EAM (force field) gives Fe$_7$Co$_2$ (P$\bar{3}$m1) a V/N of 11.6 Å³ per atom.

PET-OMat-S (machine-learned potential) predicts that Pd$_2$NiPt$_3$Si$_4$ (Amm2) has a V/N of 14.2 Å³ per atom.

DFT-PBEsol gives SnTe2 (P-3m1) a V/N of 30.2 Å³ per atom.

SevenNet-l3i5+D3(BJ) (machine-learned potential) gives Sn3Si2GeN8 (Cm) a V/N of 11.2 Å³ per atom.

MACE-MPA-0 (machine-learned potential) predicts that Mg$_2$ZrO$_4$ (C2/m) has a V/N of 13.5 Å³ per atom.

DFT-HSE06 gives Ag$_4$CdHgBr$_8$ (Amm2) a V/N of 34.3 Å³ per atom.

DFT-PBEsol gives Ag$_3$Pd$_3$Cd$_2$ (Fmmm) a V/N of 16.3 Å³ per atom.

r2SCAN+D3(BJ) gives Sn$_2$TeS$_6$ (P$\bar{3}$1m) a V/N of 23.7 Å³ per atom.

MACE-MPA-0+D3(BJ) (machine-learned potential) predicts that Sr4MgZnSb2As2 (Cm) has a V/N of 29.4 Å³ per atom.

MS0 predicts that La$_2$Y$_2$Hf$_3$ (Amm2) has a V/N of 27.9 Å³ per atom.

DFT-PBEsol predicts that Ti$_3$Nb$_3$Pt$_2$ (R32) has a V/N of 16.1 Å³ per atom.

DFT-r2SCAN gives Ta$_5$W (Cmmm) a V/N of 17.6 Å³ per atom.

r2SCAN+rVV10 gives CdTe (Pbca) a V/N of 34.9 Å³ per atom. As measured, CdTe (F-43m) has a volume of 34.01 Å³/atom (diffraction).

LAK predicts that CaPtO3 (P6322) has a V/N of 14.0 Å³ per atom. Measurements on CaPtO3 (Cmcm) find a volume of 11.40 Å³/atom (diffraction).

rev-vdW-DF2 gives Tl$_5$InS$_4$ (C2/m) a V/N of 28.0 Å³ per atom.

BEEF-vdW predicts that CaMgTi$_2$O$_6$ (Pmn2$_1$) has a V/N of 10.9 Å³ per atom.

AM05 gives Nb$_6$CuAsP (P$\bar{6}$) a V/N of 16.0 Å³ per atom.

DFT-r2SCAN gives Pt$_3$AgCu$_4$ (Pmm2) a V/N of 13.8 Å³ per atom.

DFT-PBEsol predicts that Ni$_2$AuZn (P4/mmm) has a V/N of 12.6 Å³ per atom.

DFT-r2SCAN gives Fe$_2$CoNiPt$_2$ (Amm2) a V/N of 12.8 Å³ per atom.

DFT (LDA) gives CsRb$_2$Cr$_3$Se$_6$ (Cm) a V/N of 23.7 Å³ per atom.

r2SCAN+D3(BJ) predicts that ScNbO$_4$ (C2/m) has a V/N of 13.6 Å³ per atom.

DFT-PBEsol gives UAu$_2$ (P6/mmm) (remark: not the ground state) a V/N of 19.4 Å³ per atom. In experiments on UAu2 (P6/mmm), the volume is 20.31 Å³/atom (diffraction).

PET-MAD-S 1.6 (machine-learned potential) predicts that KNa$_2$YBr$_3$Cl$_3$ (P1) has a V/N of 30.8 Å³ per atom.

r2SCAN+D3(BJ) gives NiSe$_2$ (P$\bar{3}$m1) a V/N of 17.9 Å³ per atom. Experiment gives NiSe2 (Pa-3) a volume of 17.67 Å³/atom (diffraction).

GAM predicts that Zn2AlGa3Se8 (R-3m) has a V/N of 23.6 Å³ per atom.

DFT-r2SCAN gives V$_2$W (P6$_3$/mmc) a V/N of 14.1 Å³ per atom.

DFT-HSE06 predicts that NaAuC$_2$ (P4/mmm) has a V/N of 18.7 Å³ per atom.

r2SCAN+D3(BJ)-ATM gives Mg$_2$Y$_3$In (P4/mmm) a V/N of 26.8 Å³ per atom.

PET-OMat-S (machine-learned potential) predicts that Co2Pd2Ni (R3m) has a V/N of 12.8 Å³ per atom.

SevenNet-l3i5 (machine-learned potential) gives A15 Cr$_3$Rh (Pm$\bar{3}$n) a V/N of 12.5 Å³ per atom.

DFT-PBEsol gives La$_2$Ni$_3$Ge (P$\bar{6}$m2) a V/N of 19.4 Å³ per atom.